Computed values

| Formula | Symmetry | Case | measured | Method | Remark | Result |
|---|---|---|---|---|---|---|
| ScGe2GaTe5 | #156 | (0001) in-plane biaxial strain of +2% | - | rVV10 | doubtful | E_strained − E_unstrained 3.495 meV/atom |
| orthorhombic GeSe | - | (100) in-plane biaxial strain of -2% | unstrained GeSe (Pnma): smallest direct gap = 1.15 eV (single crystal, room-temperature absorption) | DFT-LDA | - | computed E_g^dir 0.551 eV |
| TiCoNiSi3 | #160 | (0001) in-plane biaxial strain of -1% | - | revPBE | - | electronic density of states near the Fermi level (within about 0.2 eV) 0.450 states/eV per atom |
| monoclinic NiP2 | - | - | - | PW91 | doubtful | directionally averaged hole effective mass (harmonic mean) 0.226 m_e |
| ordered Si0.5Ge0.5 | #38 | - | Si0.5Ge0.5 (alloy, amorphous): optical gap = 1.45 eV (film, hydrogenated a-Si,Ge:H, about 50 at.% Ge, glow discharge, Tauc plot) | HSE06 hybrid DFT | - | computed energy gap 1.02 eV |
| K2SeBr6 | Fm-3m | - | a = 10.38 Å (K2PtCl6 type (J1_1)) | DFT (PBEsol) | - | lattice parameter a 10.35 angstrom; ρ_calc 3.812 g/cm3; average nearest-neighbor distance ⟨d_NN⟩ 2.808 angstrom |
| ordered Si0.5Sn0.5 | #8 | [010] axis strained uniaxially by +1.5% | - | r2SCAN meta-GGA | - | longest Sn bond length in the first coordination shell 2.825 angstrom; mean transverse normal strain -0.312 % |
| NiSi | Cmmm | on the lattice of TiSi | - | rSCAN | - | electronic density of states near the Fermi level (within about 0.2 eV) 0.665 states/eV per atom; highest spin magnetic moment among all atomic sites 0.001 μB |
| Sr2TiGeO6 | #225 | - | - | B3LYP | - | computed energy gap 4.73 eV |
| ZrWSe4 | #10 | - | - | PBE+D3(BJ) | - | average volume per atom 21.3 Å^3/atom |
| ordered Ge0.5Si0.5O2 | #187 | same cell size and shape as HfSiO4 | - | DFT (PBEsol) | - | average electron effective mass 0.35 m_e |
| SrCaTi2O6 | #38 | - | - | HSE06 hybrid DFT | - | computed E_g^dir 3.956 eV |
| KGaF4 | #119 | - | - | DFT (PBE) | - | directionally averaged hole effective mass (harmonic mean) 4.297 m_e; G_VRH 7.45 GPa; VRH Young's modulus 19.65 GPa; elastic modulus C11 36.09 GPa; elastic modulus C12 18.89 GPa |
| LaBiAl2O6 | #155 | under +3.38% shear between [1-100] and [0001] | - | DFT (PBE) | doubtful: the cells may differ in a second way, such as a distortion that only some of them made, so their differences needn't come from the stated change | computed E_g^dir 3.148 eV |
| MnBr2 | P42/mnm | - | MnBr2 (CdI2 type, P-3m1): ordered moment = 5 μB (for Mn) | rev-vdW-DF2 | not the ground state | highest spin magnetic moment among all atomic sites 4.420 μB |
| Ta3VO10 | #6 | - | - | DFT (PBEsol) | - | average nearest-neighbor distance at the 6-coordinate V site 1.930 angstrom |